Task: estimate the PBE+D3(BJ) result for PbGa$_{4}$Te$_{7}$ (P$\bar{3}$m1).
Answer: atomic volume 27 Å³/atom

Q: What does r2SCAN+D3(BJ) give for CuGaI$_{4}$ (P2/m) (at p = 6 GPa)?
A: The largest Cu–ligand distance in the first coordination shell is 2.732 Å and the volume change is -14.89 %.

Q: What does HSE06@PBE give for AuBiCl4 (Cmmm) (at 6 GPa)?
A: The theoretical bandgap energy is 1.9 eV.

Q: What does GGA-PBEsol give for PdNi (Pm-3m) (remark: doubtful: it includes the strain energy of another functional's geometry)?
A: The formation energy from the elements is 0.1 eV per atom.

Task: estimate the GGA-PBEsol result for Sr$_{3}$Zr$_{3}$In$_{2}$N$_{2}$ (P$\bar{4}$m2).
Answer: atomic volume 22 Å³/atom

Task: estimate the GGA-PBEsol result for CsRb5Au2Ge8 (Pmm2) (-2.4% biaxial strain in the (001) plane, other dimensions held).
Answer: harmonic mean of the directional hole effective masses 0.452 m0, strain energy 5.591 meV/atom and average in-plane normal stress (+ tensile, − compressive) -1.115 GPa

Q: What does GGA-PBE give for Li$_{2}$MnCr$_{3}$O$_{8}$ (P6$_{3}$mc)?
A: The highest spin moment of any atom is 3.141 Bohr magnetons.

Q: What does SevenNet-0+D3(BJ) (machine-learned potential) give for ordered AsSbSe$_{0.5}$Te$_{2.5}$ (Pm) ((001) biaxial strain, ε = -1%)?
A: The strain energy is 0.802 meV/atom and the average in-plane normal stress (+ tensile, − compressive) is -0.439 GPa.

Task: estimate the LDA result for Ru2SnSi (P-6m2) (on the lattice of Fe2SnSi).
Answer: theoretical bandgap energy 0.0 eV

Q: What does LDA give for TaNb$_{2}$Ru$_{9}$ (P$\bar{3}$m1) ((10$\bar{1}$0) biaxial strain, ε = -2.4%)?
A: The density of states within about 0.4 eV of the Fermi energy is 1.058 states/eV per atom.

Q: What does GGA-PBE give for ordered CuIn$_{0.5}$Al$_{0.5}$O$_{2}$ (C2/m) (uniaxial strain ∥ [100]: -1%) (remark: doubtful)?
A: The harmonic mean of the directional hole effective masses is 2.817 m0.

Task: estimate the GGA-PBE result for P2TeO8 (Pnnm) (+3% biaxial strain in the (001) plane).
Answer: atomic volume 14 Å³/atom

When unstrained RuO4 (monoclinic, C2/c) is measured, the density is 3.29 g/cm³ (298 K).
Task: estimate the r2SCAN+D3(BJ) result for RuO$_{4}$ (C2/c) ((100) biaxial strain, ε = -0.75%).
Answer: lattice constant a 9.162 Å, b-axis lattice constant 4.275 Å, c lattice constant 8.209 Å, density 3.808 g/cm³, mean nearest-neighbor separation 1.688 Å and shortest Ru–neighbor distance in the first coordination shell 1.688 Å

Task: estimate the HSE06@PBE result for a freestanding sheet of HfSSe.
Answer: theoretical direct band gap 2.584 eV

Q: What does GGA-PBEsol give for a freestanding sheet of GeSb$_{2}$STe$_{3}$ (uniaxial strain of -0.8% parallel to the shortest primitive vector)?
A: The strain energy is 0.493 meV/atom and the 2D uniaxial stress σ (positive in tension) is -0.776 N/m.

Q: What does GGA-PBE give for Ag2In (P63/mmc)?
A: The atomic volume is 20 Å³/atom.

Task: estimate the PET-OMat-S (machine-learned potential) result for ordered MoAs$_{0.75}$P$_{0.25}$ (C2) ((100) plane strained biaxially by +1%, remaining dimensions unchanged).
Answer: strain energy 4.186 meV/atom and average in-plane normal stress (+ tensile, − compressive) 4.115 GPa

Q: What does GGA-PBE give for Ba$_{2}$Cd$_{2}$BiAsF$_{2}$ (P4mm)?
A: The harmonic mean of the directional hole effective masses is 0.249 m0.

Task: estimate the LAK result for Pb3Ti2O7 (I4/mmm).
Answer: harmonic mean of the directional hole effective masses 0.514 m0

Task: estimate the SevenNet-l3i5 (machine-learned potential) result for rhombohedral PbZrO$_{3}$ (R3m).
Answer: formation energy from the elements -2.4 eV per atom

Experiment gives CdI2 (P63mc) a smallest direct gap of 3.8 eV (at an unstated temperature, by optical reflectivity, on a single crystal).
Q: What does PBE+D3(BJ) give for 6H-CdI2 (P-3m1)?
A: The theoretical direct band gap is 2.304 eV.

Task: estimate the r²SCAN result for CoNi$_{2}$Cu$_{2}$ (R3m).
Answer: density of states within about 0.2 eV of the Fermi energy 0.798 states/eV per atom, degree of spin polarisation around E$_{F}$ -59.88 % and highest spin moment of any atom 1.992 Bohr magnetons

Q: What does GGA-PBEsol give for Heusler MnFe$_{2}$Al (fixed MnFe$_{2}$Si cell) (remark: doubtful)?
A: The density of states within about 0.2 eV of the Fermi energy is 0.435 states/eV per atom and the degree of spin polarisation around E$_{F}$ is 83.88 %.

Q: What does GGA-PBE give for Fe$_{2}$Co$_{2}$PtNi (P4mm) ((001) biaxial strain, ε = +3.6%)?
A: The net magnetic moment μ is 1.7 μB per atom.

Q: What does GGA-PBE give for Ta$_{2}$W$_{2}$NbC$_{5}$ (C2) (at p = 8 GPa)?
A: The density of states within about 0.2 eV of the Fermi energy is 0.567 states/eV per atom.

Q: What does r²SCAN give for In3Al5P8 (Cm)?
A: The theoretical bandgap energy is 1.8 eV.

Task: estimate the MACE-MPA-0 (machine-learned potential) result for ordered W$_{0.75}$Mo$_{0.25}$C (Imm2) (uniaxial strain ∥ [100]: -0.75%).
Answer: atomic volume 10 Å³/atom

Experiment gives unstrained PtSb (NiAs type, P63/mmc) a = 4.13, c = 5.483 Å.
Task: estimate the GGA-PBE result for stumpflite (PtSb) ((11$\bar{2}$0) biaxial strain, ε = +1%).
Answer: lattice constant a 4.246 Å, c lattice constant 5.592 Å, density 12.19 g/cm³, mean nearest-neighbor separation 2.801 Å, shortest Sb–neighbor distance in the first coordination shell 2.806 Å and largest Sb–ligand distance in the first coordination shell 2.818 Å

Task: estimate the GGA-PBE result for Sc$_{2}$SbFeO$_{6}$ (Cm).
Answer: theoretical bandgap energy 0.7 eV

Q: What does LDA give for HfTaNb$_{2}$N$_{4}$ (Pmm2) ((001) biaxial strain, ε = -1.5%)?
A: The largest Nb–ligand distance in the first coordination shell is 2.202 Å and the (001) out-of-plane strain is 1.037 %.

Task: estimate the GGA-PBE result for GeYSbSe4 (I-4m2).
Answer: formation energy from the elements -0.7 eV per atom

Task: estimate the LDA result for BiSb$_{7}$ (R3m).
Answer: shear modulus (VRH average) 27.22 GPa, Young's modulus (Voigt–Reuss–Hill average) 68.34 GPa, C$_{11}$ 100.6 GPa, C$_{12}$ 29.40 GPa, C$_{13}$ 30.67 GPa and C$_{33}$ 54.25 GPa